Calculated properties

rock-salt HfN in Fm-3m / DFT-PBE / lattice constant a: 4.535 Å / density: 13.71 g/cm³ / mean distance to the nearest neighbour: 2.267 Å; vs experiment: a = 4.527 Å (powder X-ray diffraction), density 13.8 g/cm³ (NaCl type, X-ray density)